{"compound": "SrMg", "space_group": "Pm-3m", "system": "at 2 GPa", "method": "LDA", "remark": "without LO-TO splitting", "top optical phonon [cm⁻¹]": 198}
{"compound": "rhombohedral bismuth(III) selenide", "space_group": "R-3m", "system": "biaxially strained by +3% in the (0001) plane, cell otherwise fixed", "method": "LDA", "remark": "without LO-TO splitting", "top optical phonon [cm⁻¹]": 168, "experimental value": "unstrained Bi2Se3 (rhombohedral, R-3m): highest zone-centre phonon 174 cm⁻¹ (Raman spectroscopy)"}
{"compound": "Ge5Si3", "space_group": "P3m1", "system": "+3.6% uniaxial strain along [1-100]", "method": "GGA-PBEsol", "remark": "without LO-TO splitting", "top optical phonon [cm⁻¹]": 460}
{"compound": "NaCl-type silver chloride", "system": "biaxially strained by +2.4% in the (111) plane, cell otherwise fixed", "method": "r²SCAN", "remark": "without LO-TO splitting", "top optical phonon [cm⁻¹]": 106, "experimental value": "unstrained AgCl (Fm-3m): highest zone-centre phonon 105 cm⁻¹ (290 K, far-infrared reflection)"}
{"compound": "Pb3BrI5", "space_group": "P3m1", "method": "LDA", "remark": "without LO-TO splitting", "top optical phonon [cm⁻¹]": 134}
{"compound": "ZrSiC2", "space_group": "R3m", "system": "+1.2% biaxial strain in the (0001) plane", "method": "GGA-PBEsol", "remark": "without LO-TO splitting", "top optical phonon [cm⁻¹]": 758}
{"compound": "MgGe2TeO6", "space_group": "Fm-3m", "method": "r²SCAN", "remark": "without LO-TO splitting", "top optical phonon [cm⁻¹]": 849}
{"compound": "Mo3TiS5Se3", "space_group": "P3m1", "method": "GFN1-xTB (tight binding)", "remark": "doubtful: it relaxed to a cell whose proportions differ from the given one's by over 8%; without LO-TO splitting", "top optical phonon [cm⁻¹]": 389}
{"compound": "hafnium silicate", "space_group": "Cmmm", "method": "LDA", "remark": "without LO-TO splitting", "top optical phonon [cm⁻¹]": 871, "experimental value": "HfSiO4 (I41/amd): highest zone-centre phonon 1018 cm⁻¹ (Raman spectroscopy)"}
{"compound": "Ge3Si", "space_group": "C2/m", "system": "+2% uniaxial strain parallel to [001]", "method": "LDA", "remark": "without LO-TO splitting", "top optical phonon [cm⁻¹]": 461}
{"compound": "Cd2SeTe", "space_group": "P3m1", "system": "under biaxial strain of +3% in the (0001) plane", "method": "PET-MAD-S 1.6 (machine-learned potential)", "remark": "without LO-TO splitting", "top optical phonon [cm⁻¹]": 164}
{"compound": "Ti2Si3C5", "space_group": "R3m", "method": "PET-OMat-S (machine-learned potential)", "remark": "without LO-TO splitting", "top optical phonon [cm⁻¹]": 811}
{"compound": "TaMo2CN2", "space_group": "Cm", "method": "PET-OMat-S (machine-learned potential)", "remark": "without LO-TO splitting", "top optical phonon [cm⁻¹]": 673}
{"compound": "ZrSn3S8", "space_group": "R-3m", "system": "+0.8% uniaxial strain parallel to [0001]", "method": "GGA-PBE", "remark": "without LO-TO splitting", "top optical phonon [cm⁻¹]": 314}
{"compound": "α-alane", "method": "GGA-PBEsol", "remark": "without LO-TO splitting", "top optical phonon [cm⁻¹]": 1937}
{"compound": "Li3LaBi2", "space_group": "P-3m1", "system": "under biaxial strain of -2% in the (0001) plane", "method": "PET-OMat-S (machine-learned potential)", "remark": "without LO-TO splitting", "top optical phonon [cm⁻¹]": 362}